the ordered InP₀.₄As₀.₂Sb₀.₄(112̄0) surface (R3m) (slab thickness = 6.5 Å) was studied in r²SCAN, where its ⟨dNN⟩ equals 2.628 Å, its extent of the slab's atomic coordinates along the surface normal equals 5.252 Å and its minimum atomic pair distance r_min equals 2.518 Å.

Within EAM (force field), AlCoFe₂ (P4/mmm) (remark: doubtful: it relaxed to a cell whose proportions differ from the given one's by over 8%; without LO-TO splitting) is found to have a highest phonon wavenumber at q = 0 (without LO–TO splitting) of 297 cm⁻¹.

Within PET-MAD-S 1.6 (machine-learned potential), the FeB-type titanium monosilicide(0 0 1) surface (Pnma) (slab thickness = 5.0 Å) is found to have a surface energy per unit area of 2.5 J m-2.

the rocksalt zirconium(III) nitride(1 1 0) surface (slab thickness = 6.5 Å) was studied in GGA-PBE, where its ⟨dNN⟩ equals 2.184 Å, its extent of the slab's atomic coordinates along the surface normal equals 4.701 Å and its minimum atomic pair distance r_min equals 2.164 Å.

A 2D sheet of Mn₂CrO₆ was studied in LDA, where its maximum site-projected spin moment equals 2.650 μ_B.

the ordered Sn₀.₅Si₀.₅O₂(1 0 0) surface (Pmn2₁) (slab thickness = 4.4 Å) was studied in GGA-PBEsol, where its E_vac − E_VBM equals 6.9 eV.

Within r²SCAN, delta-titanium(II) hydride (Fm3̄m) is found to have an atomic volume of 7 Å^3/atom. In the lab, it shows a volume of 7.25 Å³/atom (diffraction).

wurtzite indium monophosphide (P6₃mc) was studied in HSE06@PBE, where its computed electronic band gap equals 1.6 eV. Experimentally, InP (P63mc) has a band gap of 1.42 eV (nanostructure, 300 K, photoluminescence).

Hf2Se3Te (P3m1) was studied in optB88-vdW, where its average DOS within approximately ±0.4 eV of the Fermi level equals 0.393 states/eV per atom.

BiFe₄V₄As₃ (P4̄3m) was studied in GGA-PBEsol, where its bulk modulus B0 equals 192 GPa.

Within vdW-DF-cx, Ag on the Pt site (Ag_Pt) in PtIr₃ (Cmmm) (site fraction 1/8) (remark: doubtful: it includes the strain energy of another functional's geometry) is found to have a ΔE_sub of 1.1 eV.

Within WC, the B1 yttrium monoarsenide(0 0 1) surface (slab thickness = 23.0 Å) is found to have a work function φ of 4.1 eV.